Calculated properties

Q: What does HSE06 hybrid DFT give for MoPdSe4 (space group P21/c)?
A: The computed band gap is 0.0 eV.

Task: estimate the HISS+SOC result for a (10-10) film of Pd2AuCuSn4 (about 11 Å thick).
Answer: computed band gap 0.0 eV

Q: What does TASK give for a (1 1 0)-oriented surface of SrPS<sub>4</sub> (space group P-1, #2) (film 10.8 angstroms in thickness)?
A: The computed band gap is 3.1 eV.

Q: What does HSE12+SOC give for CuHg<sub>2</sub>BS<sub>4</sub> (space group I-4, #82)?
A: The computed band gap is 1.6 eV.

Q: What does HSE06 hybrid DFT give for a slab cut parallel to the (010) plane of BaZnP (≈12-Å-thick layer, indices in the ordered crystal's lattice basis)?
A: The computed band gap is 0.7 eV.

Q: What does WC give for TaRhAl2 (space group P4/mmm)?
A: The computed band gap is 0.0 eV.

Q: What does WC give for the (110) surface of Sr2SnO4 (space group Cmce) (10.4 Å film)?
A: The computed band gap is 2.0 eV.
Experimentally, bulk Sr2SnO4 (Cmce) has an optical gap of 4.6 eV (roughly, at an unstated temperature, by optical absorption).

Q: What does HSE06 hybrid DFT give for a (1 0 0)-oriented surface of CaMgGe (space group Pnma, #62) (film 14.8 angstroms in thickness)?
A: The computed band gap is 0.4 eV.